{"compound": "orthorhombic AsZn", "method": "G₀W₀@r2SCAN", "computed Eg (G0W0) [eV]": 0.87, "observed": "band gap 0.9 eV (diffuse reflectance)"}
{"compound": "CuSb3Sn2", "space_group": "#9", "method": "RPBE", "remark": "−0.27 eV on another face", "H adsorption energy (RPBE) [eV]": 0.04}
{"compound": "GeMoZr", "space_group": "#62", "method": "r2SCAN+rVV10", "equilibrium crystal shape (ECS) elongation": 1.04, "particle flatness (Wulff model)": 1.01, "percentage of total facet area from the dominant form in the equilibrium morphology [%]": 26.6, "weighted surface energy γ̄ (Wulff shape) [J m-2]": 2.39, "formation energy of a 5 nm nanoparticle [eV/atom]": -0.342, "ECS sphericity": 0.95}
{"compound": "InNbO3", "space_group": "R-3", "method": "r2SCAN", "mean atomic volume [Å3/atom]": 17.7}
{"compound": "BaCuLaS3", "space_group": "#62", "method": "r2SCAN+rVV10", "computed E_gap [eV]": 1.23}
{"compound": "Pd4Au", "space_group": "Immm", "system": "(017) surface", "method": "r2SCAN", "electron work function [eV]": 5.13}
{"compound": "HfLaO6Sb", "space_group": "#149", "system": "(0001) face", "method": "r2SCAN", "E_ads (NH3, metal/metalloid ion site) [eV]": -1.09}
{"compound": "Rb2CaF4", "space_group": "I4/mmm", "method": "r2SCAN", "shear modulus μ [GPa]": 19, "Young's modulus of elasticity [GPa]": 50}
{"compound": "F6K2U", "space_group": "#189", "method": "r2SCAN+rVV10", "bulk modulus B [GPa]": 57}
{"compound": "In2HfF6", "space_group": "P-3m1", "method": "r2SCAN", "equilibrium crystal shape (ECS) elongation": 1, "particle flatness (Wulff model)": 2.167, "percentage of total facet area from the dominant form in the equilibrium morphology [%]": 53, "weighted surface energy γ̄ (Wulff shape) [J m-2]": 0.11, "formation energy of a 5 nm nanoparticle [eV/atom]": -3.052}
{"compound": "CuGa8Sc2", "space_group": "#123", "system": "O_i", "method": "r2SCAN", "binding energy (BE) of one additional O atom [eV]": 2.14, "excess volume of the cell with one added O atom over the pristine cell [Å3]": 11.8, "net spin moment change of the simulation cell after inserting one oxygen atom [μB]": 0.00}
{"compound": "scheelite-type GeHfO4", "system": "element: O, temperature: 1200, vacancies: 2", "method": "PET-MAD, by classical dynamics", "Arrhenius barrier E_act for O diffusion at a vacancy fraction of 2% on O sites, by MD with a universal ML force field [eV]": 0.67}
{"compound": "Sc2Se4Zn", "space_group": "#227", "method": "r2SCAN+rVV10", "ΔHf [eV/atom]": -1.63}
{"compound": "Al2Ca", "space_group": "#74", "system": "elements: metals", "method": "r2SCAN", "energy cost of the most favourable interchange of two atoms of different species [eV]": 2.69}
{"compound": "Fe2Ir3", "space_group": "R-3m", "method": "r2SCAN", "net magnetization [μB/atom]": 0.00}
{"compound": "MnRu6Si5", "space_group": "#65", "method": "r2SCAN", "equilibrium crystal shape (ECS) elongation": 1, "particle flatness (Wulff model)": 1.04, "weighted surface energy γ̄ (Wulff shape) [J m-2]": 1.93, "formation energy of a 5 nm nanoparticle [eV/atom]": -0.436, "ECS sphericity": 0.93}
{"compound": "In2Na2S6Si", "space_group": "#9", "method": "r2SCAN+rVV10", "computed E_gap [eV]": 2.79, "observed": "band gap 3.27 eV (monoclinic)"}
{"compound": "Cd3MgSe4", "space_group": "#215", "system": "gap: HSE06, wavelength: 589, thickness: 500", "method": "r2SCAN+rVV10 with independent particles and HSE06's gap", "polarization-dependent absorption edge shift [eV]": 0.00, "absorption coefficient at 589 nm [per μm]": 2.00, "maximum theoretical power conversion efficiency (PCE) of a solar absorber layer 500 nm thick [%]": 21.0, "ε∞ (IPA)": 5.59}
{"compound": "FeNi5Al2", "space_group": "P4/mmm", "method": "r2SCAN", "shear modulus μ [GPa]": 89, "Young's modulus of elasticity [GPa]": 231}
{"compound": "Al2GeTe", "space_group": "I-42d", "method": "r2SCAN+rVV10", "equilibrium crystal shape (ECS) elongation": 1.07, "particle flatness (Wulff model)": 1, "percentage of total facet area from the dominant form in the equilibrium morphology [%]": 41, "weighted surface energy γ̄ (Wulff shape) [J m-2]": 0.839, "formation energy of a 5 nm nanoparticle [eV/atom]": -0.074, "ECS sphericity": 0.95}
{"compound": "BiPd2", "space_group": "#139", "method": "PBEsol", "shear modulus μ [GPa]": 24, "Young's modulus of elasticity [GPa]": 68}
{"compound": "Cu2In2S3Te", "space_group": "#5", "method": "r2SCAN", "shear modulus μ [GPa]": 26, "Young's modulus of elasticity [GPa]": 68}
{"compound": "O9RaSi4", "space_group": "#188", "method": "HSE06", "computed E_gap [eV]": 6.06}
{"compound": "ZrTaS4", "space_group": "P2/m", "method": "optB86b-vdW", "ΔHf [eV/atom]": -1.35}